DFT results

r2SCAN+rVV10+SOC predicts that Ti2TaMoNb2C6 [C2] (-0.5% biaxial strain in the (001) plane) has a volume of 10.6 Å^3/atom.

optPBE-vdW gives TiNb3Mo2C3 [#156] a volume of 13.5 Å^3/atom.

GAM gives ordered Cd0.25Hg0.5Zn0.25Te [#115] a volume of 37.2 Å^3/atom.

HSE06 gives Cs2TeO4 [I4/mmm] a volume of 19.0 Å^3/atom.

MS0 gives InZrCu4 [F-43m] a volume of 14.3 Å^3/atom.

LDA predicts that LaAgCuGa3 [#187] has a volume of 17.7 Å^3/atom.

As measured, Ag2CO3 (P21/m) has a volume of 12.57 Å³/atom (diffraction). r²SCAN predicts that Ag2CO3 [P21/m] has a volume of 12.5 Å^3/atom.

r²SCAN predicts that Ni2PdS4 [Cmmm] (at 3 GPa) has a volume of 15.1 Å^3/atom.